DFT results

| formula | symmetry | system | measured | theory | remark | result |
|---|---|---|---|---|---|---|
| Y3ScSi3 | Pmc21 | - | - | r²SCAN | the magnetic order is undecided | magnetic moment 0.18 μB/atom |
| Cu3HfO5 | P-1 | - | - | r2SCAN+U | - | volume 10.8 A^3/atom |
| FeTe | P2/c | - | FeTe (P63/mmc): volume 17.67 Å³/atom (diffraction) | r²SCAN | - | volume 27.0 A^3/atom |
| MnGa2Si3 | Pbcn | - | - | r²SCAN | - | ρ 5.42 g/cc; formation energy ΔEcp relative to the most competing phases 142 meV/atom; cohesive energy per atom 3.79 eV per atom; DOS at the Fermi level 0.31 per eV per atom |
| SiTe4 | C2/m | no spin | - | r2SCAN+rVV10 | - | ρ 5.40 g/cc; cohesive energy per atom 2.94 eV per atom; DOS at the Fermi level 0.209 per eV per atom |
| Cs3Mn2Se4 | C2/c | - | - | r²SCAN | - | largest local moment 4.00 μ_B; μ_0M_s 0.00 T; abs((N_↑ − N_↓)/(N_↑ + N_↓)) at EF 0.00 %; energy change from FM to the most stable non-FM ordering -45 meV per magnetic atom |
| Hf2Fe2BeSiH2 | C2/m | double counting: fixed, bands: r2scan, kelvin: 600 | - | r2SCAN+DMFT at 600 K with a fixed double counting, paramagnetic | - | DMFT bandgap Eg in the PM phase 0.0 eV |
| AgSnF5·H2O | Pc | (001) face | - | r²SCAN | may be polar | surface energy per unit area 0.35 J m⁻² |
| K3Li2Ti2F11 | C2/m | - | - | r2SCAN+U | - | ΔHf -3.42 eV per atom |
| Bi2ZnFeTe5 | P-1 | - | - | r2SCAN+rVV10 | - | magnetic moment 0.00 μB/atom |
| Sr2FeTi2N5 | Immm | - | - | r²SCAN | - | magnetic moment 0.00 μB/atom |
| AuGaHfO3 | P21/c | - | - | r²SCAN | - | ΔHf -2.46 eV per atom |